First-principles data

DFT-r2SCAN gives Ag2I2SnTe (R3m) an atomic volume of 34.8 Å3/atom.
DFT-r2SCAN gives Li2GeO3 (Cc) an atomic volume of 10.5 Å3/atom. Measurements on Li2GeO3 (Cmc21) find a volume of 10.66 Å³/atom (diffraction).
rev-vdW-DF2 gives F4H3NO2 (Cm) an atomic volume of 13.4 Å3/atom.
DFT-r2SCAN predicts that KNb2O6Sr (P4/mmm) has an atomic volume of 12.9 Å3/atom.
r²SCAN+rVV10 predicts that ClIN2Zr2 (R-3m) has an atomic volume of 19.1 Å3/atom.
r²SCAN+rVV10 gives cotunnite-type strontium chloride (Pnma) an atomic volume of 25.3 Å3/atom. Measurements on SrCl2 (Fm-3m) find a volume of 28.23 Å³/atom (diffraction).
r²SCAN+rVV10 predicts that LiBa2Bi3 (P4/nmm) has an atomic volume of 34.5 Å3/atom.
DFT-r2SCAN predicts that CuSi2P2 (Cm) has an atomic volume of 18.1 Å3/atom.
r²SCAN+rVV10 gives tantalum oxynitride (I41md) an atomic volume of 13.0 Å3/atom. Experimentally, TaON (P21/c) has a volume of 10.76 Å³/atom (diffraction).
DFT-r2SCAN gives BGeSc3 (Pm-3m) an atomic volume of 19.0 Å3/atom.
r²SCAN+rVV10 gives S2TeTl6 (P31m) an atomic volume of 30.7 Å3/atom.
DFT-r2SCAN predicts that sodium azide (I4/mcm) has an atomic volume of 12.7 Å3/atom.